Simulation summary

formula; symmetry; method; remark; result; lab value
ordered Ti0.25Zr0.75N; Pmmm; PBEsol; -; "D_calc 6.976 g/cm³; mean NN distance 2.212 angstrom; a 3.162 angstrom; b-axis length 4.488 angstrom; cell parameter along the c axis 6.333 angstrom; mean Ti-site bond distance (CN = 6) 2.206 angstrom"; -
Ta2PdSi2; Immm; PET-OMat-S (machine-learned potential); -; heat of formation -0.5 eV atom⁻¹; -
ramsdellite TiO2; -; PBEsol+U; -; atomic volume 12 Å³ per atom; volume 11.43 Å³/atom (diffraction)
ScZrAl; P4/nmm; r2SCAN+D3(BJ)-ATM; -; D(E) averaged from about 0.2 eV below to about 0.2 eV above EF 0.726 states/eV per atom; -
ZnBr3; C2; PET-OMAD-S (machine-learned potential); -; softest optical mode frequency at q = 0 (negative if unstable) 27.32 cm⁻¹; -
Cu4Zr2Se3S3; Cm; HISS; -; calculated band gap Eg 1.8 eV; -
RuTa5; Cmmm; PBEsol; -; atomic volume 17 Å³ per atom; -
SrCuZnGa; R3m; r²SCAN; -; room-temperature resistivity 28 μΩ-cm; -
AlIrTi; P-62m; PBEsol; -; "D(E) averaged from about 0.2 eV below to about 0.2 eV above EF 0.425 states/eV per atom; GH 86.40 GPa; Hill Young's modulus EH 225.8 GPa; C11 334.2 GPa; C12 176.0 GPa; C13 116.9 GPa"; -
MoTa2O8; Cmm2; r²SCAN; -; calculated Eg (direct) 1.917 eV; -
Ag3Tl2BiO6; C2/m; mBEEF; -; direction-averaged hole mass mh (harmonic mean) 2.244 m_e; -
Sn2BaO3; C2/c; r²SCAN; without LO-TO splitting; top zone-centre optical mode 636 cm⁻¹; -